Simulation summary

compound, space group, theory, isotropic shear modulus [GPa], isotropic Young's modulus [GPa], isotropic Poisson's ratio, elastic constant C11 [GPa], elastic constant C12 [GPa], elastic constant C13 [GPa], expt.
monticellite (calcium magnesium orthosilicate), No. 62, revPBE+D3, 55.4, 141, 0.274, 144, 76.1, 57.5, "shear modulus = 55.2 GPa (monticellite (olivine), single crystal, 298 K, isotropic average)"
MnWO4, P2/c, GGA-PBE, 48.3, 128, 0.322, 181, 74.5, 92.6, -
UO2, Fm-3m, B3LYP, 85.0, 223, 0.313, 376, 110, 110, "shear modulus = 85 GPa, Young's modulus = 221 GPa (isotropic average of measured elastic constants), Poisson's ratio = 0.324 (isotropic average of measured elastic constants), C11 = 396 GPa (298 K, ultrasonic pulse), C12 = 121 GPa (single crystal, 300 K)"
tausonite (strontium titanate), -, PBE0, 125, 309, 0.235, 358, 113, 113, "shear modulus = 117 GPa (cubic perovskite), Young's modulus = 267 GPa, Poisson's ratio = 0.23, C11 = 318.1 GPa (single crystal, 293 K, ultrasonic), C12 = 100.64 GPa (cubic, single crystal, 298 K)"